At the PBE level, L12 Fe3Pt (space group Pm-3m) shows a volume of 13.0 Å³/atom. When it is measured, the volume is 12.97 Å³/atom (diffraction).
At the PBE level, the (110) surface of NbCo2Al (space group P4/mmm) (5.9 Å film) shows a calculated band gap of 0.00 eV.
According to WC, VNbBiTaLi4O12 (space group R3) (remark: doubtful: it includes the strain energy of another functional's geometry) has an energy of formation of -2.22 eV/atom.
At the PBE+D3(BJ) level, a nanosheet of Ga3In3S2Se4 (space group Cm) (2-layer) (remark: doubtful) shows an ionization energy of 5.64 eV.
According to PBE+D3(BJ), inverse perovskite Ba3PbO (space group Pm-3m) has an energy of formation of -1.45 eV/atom.
According to r²SCAN, Li_{Zn} (site 2 of 5) in Zn5MgS3Te3 (space group Pm) (substituted fraction x = 1/10) has a lattice constant a of 7.115 Å, a lattice constant b of 4.031 Å, a lattice constant c of 10.14 Å, a mean distance from the doped site to its 4 nearest neighbours of 2.554 Å and a change in volume per atom of -0.780 %.
According to PBE, Hf substituting for Ti in α-Ti (space group P63/mmc) (6.25% Hf) has a density of states within about 0.4 eV of the Fermi level of 1.187 states/eV per atom.
According to PBE, vanadium aluminum carbide MAX phase (space group P6_3/mmc) has a density of states within about 0.4 eV of the Fermi level of 0.572 states/eV per atom.
According to TPSS, Ge_{Al} in fluorite-type CuAl2 (space group Fm-3m) (25% Ge substitution) has a density of states within about 0.4 eV of the Fermi level of 0.266 states/eV per atom.
According to LDA, Zn4CdSe5 (100) (space group I-4m2) (8.2 Å slab) (remark: doubtful: it includes the strain energy of another functional's geometry) has a surface energy of 0.48 J/m2.
According to PBE, InAl2N3 (10-10) (space group P-3m1) (5.2 Å slab) has a surface energy of 2.60 J/m2.
According to revPBE, the (110) surface of CaYAsS (space group P4/mmm) (11.4 Å film) has an ionization energy of 3.86 eV.
According to PBEsol, PdPtGeSi (space group Pmc2_1) has a density of states within about 0.4 eV of the Fermi level of 0.281 states/eV per atom.
At the PBE level, the (001) surface of MnP-type IrSi (space group Pnma) (9.5 Å film) shows a density of states within about 0.2 eV of the Fermi level of 0.534 states/eV per atom.
At the PBEsol level, the (0001) surface of A-type Lu2O3 (space group P-3m1) (5.7 Å film) shows a surface energy of 0.87 J/m2.
At the LAK level, B3 beryllium telluride (110) (7.9 Å slab) shows an ionization energy of 5.47 eV.